r2SCAN predicts that Sb at the Te position (next to 2 Mo and 1 W) in a sheet of MoTe4W (1 out of 24) (remark: doubtful) has a work function of 5.0 eV.

LDA predicts that AlBN2 in Amm2 has a calculated band gap of 2.5 eV.

PBEsol predicts that a neutral Mg interstitial in hcp Mg in P63/mmc (36-atom cell, from the pure elements) (remark: doubtful) has a formation energy of 2.3 eV.

SCAN gives a neutral Ti-on-Ba antisite in tetragonal BaTiO3 in P4mm (40-atom cell, from the pure elements) (remark: doubtful: it includes the strain energy of another functional's geometry) a formation energy of 2.6 eV.

rev-vdW-DF2 predicts that a free-standing 2D crystal of MoNb3S8 in Cm (thickness 1 layer) has a density of states within about 0.2 eV of the Fermi level of 0.545 states/eV per atom.

PBE gives SeTi in Pnma a lattice constant a of 6.476 Å, a lattice constant b of 3.471 Å and a lattice constant c of 6.267 Å. Experimentally, it has a = 6.462, b = 3.494, c = 6.222 Å (diffraction, on the paper's own axes).

PBEsol predicts that Al3As3Ga2InP3 in Cm has a mean electron effective mass of 0.11 electron masses.

HSE03 predicts that a sheet of Mg2Zn2Br7Cl (remark: doubtful: it includes the strain energy of another functional's geometry) has an energy of mixing from MgZnBr4 and MgZnCl4 as such sheets of 4.469 meV/atom.

MEAM (force field) predicts that the (111) surface of Cu3Ni in Pm-3m (4.1 Å film) has a surface energy of 1.2 J/m².

HSEsol gives Na2O4Se in Fddd a calculated widest gap near the Fermi level of 5.203 eV and a calculated gap between filled and empty levels of 5.203 eV.

vdW-DF-cx predicts that HfTi3N4 in R-3m has a density of states within about 0.4 eV of the Fermi level of 0.412 states/eV per atom.

PBE gives HfSi8Ti6Zr in Cmmm a density of states within about 0.4 eV of the Fermi level of 0.593 states/eV per atom.

PBEsol gives Al6Ga in C2/m a lattice constant a of 9.415 Å, a lattice constant b of 2.856 Å and a lattice constant c of 8.536 Å.

LDA gives Bi2K2S6Sn in P-31m a volume of 26 Å³ per atom.

PBEsol gives the (010) surface of Pd4Co2Si3 in Amm2 (15.5 Å film) a surface energy of 2.2 J/m².

r2SCAN gives Sr2ZrTiO6 in I4/m a static dielectric constant of 74.

vdW-DF gives LaLuO6Y2 in Pm (remark: doubtful: it includes the strain energy of another functional's geometry) an energy of mixing from LaYO3 and LuYO3 in the P2/m structure of 3.965 meV/atom.

PBE gives a (001) slab of reidite (O4SiZr) in I41/a (10.6 Å thick film) a surface energy of 0.8 J/m².

PBE gives a (010) slab of BiS2Sb3Te4 in Cm (4.2 Å thick film) an ionization potential of 4.7 eV.

PBEsol gives TaTe4 in P4/mcc a lattice constant a of 6.488 Å, a lattice constant c of 6.773 Å, a density of 8.053 g/cm³, a mean distance to the nearest neighbour of 2.861 Å and a mean distance from Ta to its 8 nearest neighbours of 2.861 Å. Experimentally, TaTe4 (P4/mcc) has a = 6.515, c = 6.811 Å (X-ray diffraction).

PBE gives the (001) surface of MoAl12 in Im-3 (7.6 Å film) a density of states within about 0.2 eV of the Fermi level of 0.396 states/eV per atom.

PW91 predicts that a neutral N vacancy in willemite-II N4Si3 (28-atom supercell, Si-rich conditions) (remark: doubtful: it includes the strain energy of another functional's geometry) has a formation energy of 3.4 eV.

PBEsol gives C at the N position in w-AlN (dopant: C, 4.17%) a lattice constant a of 3.129 Å, a lattice constant c of 4.971 Å, a mean distance from the doped site to its 4 nearest neighbours of 1.958 Å and a change in volume per atom of 0.720 %.

r2SCAN predicts that MoSTe in R3m (remark: doubtful: it includes the strain energy of another functional's geometry) has a formation energy of -0.6 eV per atom.

rev-vdW-DF2 predicts that Cr substituting for Mo in MoSeTe in P63mc (25% Cr) (remark: doubtful) has a calculated gap between filled and empty levels of 0.141 eV.

WC gives neutral Ni on the Zn site in Heusler GeNi2Zn (32-site supercell, all Δμ = 0 relative to the elemental phases) (remark: doubtful: it includes the strain energy of another functional's geometry) a formation energy of 0.2 eV.

PBEsol+D3(BJ) gives GaInSSe in P3m1 (remark: doubtful: it includes the strain energy of another functional's geometry) an energy of mixing from In2SeS and Ga2SeS in the P-6m2 structure of 26.91 meV/atom.

HSE06@PBE predicts that the (101) surface of Bi2O2Se in I4/mmm (7.4 Å film) has a calculated smallest direct gap of 2.596 eV.

PBE gives Al substituting for Sn in Sn3SiGe4 in P-43m (1 in 12) (remark: doubtful) a density of states within about 0.4 eV of the Fermi level of 0.123 states/eV per atom.

PBE+D3(BJ) predicts that a sheet of BiSbSTe2 in R3m (3 layers) (remark: doubtful: the gap is so narrow that the bands may be inverted) has a hole mass (harmonic mean over directions) of 0.631 m_e.

PET-OMat-S (machine-learned potential) predicts that Ge7Si in P-43m has a volume of 23 Å³ per atom.

PBE gives Ti at the Hf position in C4HfNb3 in R-3m (1 out of 4) a density of states within about 0.4 eV of the Fermi level of 0.340 states/eV per atom.